crystal, symmetry, case, method, remark, result, measured
Ag1 Ga3 P2 Te2, "P-4m2, #115", -, r2SCAN+rVV10, -, cell volume per atom 24.7 A^3/atom, -
C1 O3 Zr8, "C2/m, #12", -, DFT (r2SCAN), -, elongation of the equilibrium morphology 1.14; flatness of the Wulff construction 1.03; average surface energy of the equilibrium crystal shape 1.74 J/m2; energy of formation for a particle 5 nanometres in size -1.388 eV/atom; sphericity of the Wulff shape 0.93, -
YAg16Ga8Al7Te32, I-4, -, HSEsol, -, formation energy from the elements -0.44 eV/atom, -
C15 YIr2, -, slab: large, DFT (r2SCAN), +1.84 eV and +1.96 eV on other faces, atomic oxygen adsorption energy minus CO adsorption energy from the r²SCAN meta-GGA 0.92 eV, -
Dy1 Ir2 Si2, "P4/nmm, #129", -, DFT (r2SCAN), -, cell volume per atom 16.5 A^3/atom, -
LiLa(CO3)2, C2/c, -, DFT (r2SCAN), -, cell volume per atom 11.3 A^3/atom, -
Cu1 F11 Na1 Zr2, "P-1, #2", -, r2SCAN+U, -, shear modulus of elasticity 27 GPa; E-modulus 65 GPa, -
O5 Sc2 Se1 Sr3, "P4/mmm, #123", -, DFT (r2SCAN), -, theoretical density 4.66 g/cm^3; ΔE vs. competing phases 27 meV/atom; cohesive energy (E_coh) 6.00 eV/atom, -
O12 Te1 Y6, "R-3, #148", (0001) surface, the study of adsorption in HSE06 (starting from r2SCAN's structures), -, HSE06-calculated hydrogen adsorption energy ΔE_H 0.32 eV, -
Mo1 N4 Sc3, "P2/c, #13", -, r2SCAN+rVV10, -, maximum local moment m_max 0.89 Bohr magnetons; net magnetization 0.00 T; energy change from FM to the most stable non-FM ordering -97 meV per magnetic atom, -
In1 S4 Sb1, "P2/m, #10", -, G0W0 with spin-orbit coupling, -, calculated energy band gap 1.25 eV, -
ZnNiSi2O6, C2/c, -, r2SCAN+U, -, formation energy from the elements -2.46 eV/atom, -
ThPdIn, P-62m, -, DFT (r2SCAN), -, net magnetic moment μ 0.00 Bohr magnetons per atom, -
Ba3HfTa4O15, P4/mbm, -, r2SCAN+rVV10, -, energy separation to the next conduction band at the CBM 0.13 eV; minimum VB1–VB2 splitting over states near the VBM 0.00 eV; hole effective mass in the lightest direction 0.22 m0; energy separation between the VBM and the opposite-spin valence band edge 0.00 eV; energy separation to the next band at the valence band maximum 0.02 eV, -
C3 Mo2 Tb2, "C2/m, #12", -, DFT (r2SCAN), -, formation energy from the elements -0.45 eV/atom, -
N6 Sc5 Zr1, "C2/m, #12", -, DFT (r2SCAN), -, elongation of the equilibrium morphology 1; flatness of the Wulff construction 1; average surface energy of the equilibrium crystal shape 1.429 J/m2; energy of formation for a particle 5 nanometres in size -2.028 eV/atom; sphericity of the Wulff shape 0.81, -
Ca4In2N, I41/amd, (101) surface, RPBE, -, ΔE_ads of undissociated N2 at the RPBE level -0.22 eV, -
Ca1 Nb2 O6, "P2_1/c, #14", -, DFT (r2SCAN), -, formation energy from the elements -3.12 eV/atom, "Ca1 Nb2 O6 (Pbcn): formation enthalpy = -2664 kJ/mol (powder, 298.15 K)"
Ga1 S2 Te3 Y6, "C2/m, #12", "neutral Ga-site vacancy (V_{Ga}), gallium-rich environment", r2SCAN+rVV10, -, ΔEf 2.55 eV, -
alpha-AgVO3, "C2/c, #15", -, DFT (r2SCAN), -, cell volume per atom 14.4 A^3/atom, volume = 14.08 Å³/atom (diffraction)
Ca1 O7 P2 V1, "P-1, #2", -, r2SCAN+U, -, net magnetic moment μ 0.00 Bohr magnetons per atom, -
K1 O3 Sb1, "Fd-3m, #227", (100) surface, r2SCAN+rVV10, -, surface energy 1.45 J/m2, -
thortveitite-type Sc2Ge2O7, C2/m, -, DFT (r2SCAN), -, bulk modulus 155 GPa, -
B8 Nb1 P8 Si15, "C2, #5", (20-1) surface, DFT (r2SCAN), may be polar, surface energy 1.63 J/m2, -
Pd4Au3Zn, I4/mmm, (114) surface, DFT (r2SCAN), "on (114), next to Pd", "H2S dissociation barrier relative to the adsorbed molecule at the r2SCAN level 0.17 eV; E_ads(dissociated H2S, adjacent fragments, r2SCAN) -1.35 eV", -
Ca2 Fe2 O5, "Ima2, #46", -, hybrid DFT (HSE06), -, calculated minimum vertical gap between the valence and conduction bands 3.36 eV; theoretical density 4.05 g/cm^3; ΔE vs. competing phases -37 meV/atom, "Ca2 Fe2 O5 (srebrodolskite, Pnma): density = 4.03 g/cm³ (calculated from X-ray cell)"
cubic SrCl2, -, (211) surface, r2SCAN+rVV10, -, surface energy 0.45 J/m2, -
Cd4ZnO5, R3m, -, r2SCAN+rVV10, -, cell volume per atom 15.2 A^3/atom, -
Ca8 P5 Se1, "I-4, #82", -, r2SCAN+rVV10, -, shear modulus of elasticity 32 GPa; E-modulus 80 GPa, -
Ge4 Na15, "I-43d, #220", (110) surface, RPBE, -, ΔE_ads of undissociated NH3 at the RPBE level -0.47 eV, -
As1 Cs1 Se3, "P2_1/c, #14", -, hybrid DFT (HSE06), -, calculated energy band gap 2.14 eV, -
Ga9 Mg3 Pd2, "Immm, #71", (011) surface, r2SCAN+rVV10, -, surface energy 1.01 J/m2, -